{"formula": "monoclinic TlLuGeSe₃", "sg": "P2₁/m", "xc": "r2SCAN+rVV10", "volume per atom [Å^3/atom]": 27.9}
{"formula": "monoclinic La₄Ni₂In₅", "sg": "P2/m", "xc": "DFT-r2SCAN", "volume per atom [Å^3/atom]": 26.4}
{"formula": "Cs2PuO2Cl4", "sg": "C2/m", "xc": "r2SCAN+rVV10", "volume per atom [Å^3/atom]": 28.2, "experiment": "volume = 28.58 Å³/atom (100 K, diffraction)"}
{"formula": "Cs4Th3PuS8", "sg": "R-3m", "xc": "r2SCAN+rVV10", "volume per atom [Å^3/atom]": 30.2}
{"formula": "rhombohedral SrBi₂ZrO₆", "sg": "R3", "xc": "DFT-r2SCAN", "volume per atom [Å^3/atom]": 15.9}
{"formula": "C14H24CuN2O10S4", "sg": "P-1", "xc": "r2SCAN+rVV10", "volume per atom [Å^3/atom]": 9.7}
{"formula": "cubic Mg₃SbN", "sg": "Pm-3m", "xc": "DFT-r2SCAN", "volume per atom [Å^3/atom]": 16.4}
{"formula": "rhombohedral Sr₆PN₂", "sg": "R-3", "xc": "r2SCAN+rVV10", "volume per atom [Å^3/atom]": 32.6}